DFT results

compound, symmetry, system, functional, remark, result, expt.
Ni3Al3Si, R-3m, -, r2SCAN, -, density 5.317 g/cm³; mean distance to the nearest neighbour 2.424 Å; lattice constant a 7.897 Å; lattice constant c 4.947 Å; mean distance from the Ni site to its 8 nearest neighbours 2.436 Å, -
BaLi4Sb2, C2/m, on the lattice of BaIn4Sb2, HSE06, -, computed band gap 0.20 eV, -
ScNi2, Fd-3m, +1% uniaxial strain along [001], r2SCAN+rVV10, -, "density of states within about 0.2 eV of the Fermi level 0.684 states/eV per atom; energy relative to the unstrained cell 0.576 meV/atom; uniaxial stress, positive in tension 1.406 GPa", -
In6NSb2PAs2, "Cm, No. 8", (001)-plane biaxial strain: +2.4%, HSE06, -, computed band gap 0.00 eV, -
CrB2, "R-3m, No. 166", (10-10)-plane biaxial strain: -1.2%, SevenNet-0 (machine-learned potential), -, volume 7.9 Å³/atom, unstrained CrB2 (P6/mmm): volume 7.82 Å³/atom (diffraction)
C2H8MnN2O4Te2, "P2_1/c, No. 14", external pressure of 8 GPa, HSE06, -, computed band gap 2.48 eV, -
BaRhSi, P213, -2% biaxial strain in the (110) plane, PBEsol, -, "density of states within about 0.4 eV of the Fermi level 0.691 states/eV per atom; energy relative to the unstrained cell 4.627 meV/atom; mean in-plane stress, positive in tension -1.425 GPa", -
LiCuBi2O2S2, "P-4m2, No. 115", -, rev-vdW-DF2, -, volume 16.2 Å³/atom, -
ordered CsAl0.5Ga0.5C2O6, "P-1, No. 2", -, rMS-RPBEl, -, formation energy -1.64 eV/atom, -
LaIrPdSb2, "P4/nmm, No. 129", -, PBEsol, -, density of states within about 0.2 eV of the Fermi level 0.411 states/eV per atom, -
NaCl3, "R-3m, No. 166", "uniaxial ε_[1-100] = +1%, ε⊥ = 0", PET-OMat-S (machine-learned potential), -, "energy relative to the unstrained cell 0.114 meV/atom; uniaxial stress, positive in tension 0.132 GPa", -
Zr3Co3Zn2Hg, "Amm2, No. 38", (001)-plane biaxial strain: -3%, PBEsol, -, lattice constant a 6.440 Å; lattice constant b 11.62 Å; lattice constant c 7.301 Å; density 9.501 g/cm³; mean distance to the nearest neighbour 2.521 Å; shortest distance from Zr to its first shell of neighbours 2.580 Å, -
U2Ni3Al, "P6_3/mmc, No. 194", +1.6% axial strain in the [11-20] direction, PBEsol, -, computed band gap 0.00 eV, -
2H-MoTe2, "P6_3/mmc, No. 194", -, DD-r2SCANH, -, computed smallest direct gap 1.310 eV, smallest direct gap 1.06 eV (spectroscopic ellipsometry)
Zr2Co3NiSi4, "P-4m2, No. 115", -, PET-OMat-S (machine-learned potential), -, elastic constant C44 97.49 GPa; Poisson's ratio (Hill average) 0.277; longitudinal speed of sound in a polycrystal 6.680 km/s; transverse speed of sound in a polycrystal 3.708 km/s; elastic Debye temperature 514.9 K, -
Cu2HfSSe2, C2/m, +1.2% uniaxial strain along [010], BEEF-vdW, -, computed smallest direct gap 0.833 eV, -
ordered Mg0.125Hg0.875Te, "I-42m, No. 121", -, vdW-DF, doubtful: it includes the strain energy of another functional's geometry, formation energy -0.21 eV/atom, -
NbVTi2O8, "C222, No. 21", -, LAK, doubtful: it includes the strain energy of another functional's geometry, formation energy -3.08 eV/atom, -
ordered Ba0.5Sr0.5AgTeF, "P4mm, No. 99", -, PET-MAD-S 1.6 (machine-learned potential), -, shear modulus (Hill average) 22.32 GPa; Young's modulus (Hill average) 58.06 GPa; elastic constant C11 94.09 GPa; elastic constant C12 28.12 GPa; elastic constant C13 37.38 GPa; elastic constant C33 54.47 GPa, -
Ti8PdAuZn2, "I4/mmm, No. 139", -, r2SCAN, -, formation energy -0.31 eV/atom, -
HfVCr2N2, "Amm2, No. 38", -, r2SCAN, doubtful, net magnetic moment 0.46 μB/atom, -
Mg2MnAs2O8, "P-1, No. 2", -, PET-OMat-S (machine-learned potential), -, volume 13.0 Å³/atom, -
Sc5Co4Pb, P4/mmm, -, PBEsol, -, net magnetic moment 0.04 μB/atom, -
In3Al3P2As4, "P3m1, No. 156", (0001)-plane biaxial strain: +0.75%, HSE06, -, "computed smallest direct gap 1.354 eV; hole mass (harmonic mean over directions) 0.225 m_e; energy relative to the unstrained cell 1.264 meV/atom; mean in-plane stress, positive in tension 1.067 GPa", -
Tl2GeClBr3, Immm, -, r2SCAN, -, computed band gap 1.23 eV, -
ScGe3O6H3, R3m, -, LDA, doubtful: it includes the strain energy of another functional's geometry, formation energy -1.59 eV/atom, -
Mg2CoSn, "P6_3/mmc, No. 194", -, PBEsol, -, formation energy -0.15 eV/atom, -
SrCaFeN2, "C2/m, No. 12", -0.75% axial strain in the [100] direction, HSE06, -, lattice constant a 11.78 Å; lattice constant b 4.964 Å; lattice constant c 7.636 Å; density 3.901 g/cm³; mean distance to the nearest neighbour 2.127 Å; shortest distance from N to its first shell of neighbours 1.890 Å, -
Sr2MgGa2As4, C2/m, +4.5% shear strain between [100] and [010], MS-PBEl, -, density of states within about 0.2 eV of the Fermi level 0.106 states/eV per atom, -
TiRh3, "P6_3/mmc, No. 194", -, HSE06, doubtful: it includes the strain energy of another functional's geometry, formation energy -0.77 eV/atom, -
Ir3Ge4, "R-3m, No. 166", -, PBEsol, -, formation energy -0.25 eV/atom, -
FeSi2, Cmce, -, r2SCAN+rVV10, -, hole mass (harmonic mean over directions) 0.262 m_e, hole mass 0.9 m_e (multi-band fit to Udono's measured conductivity)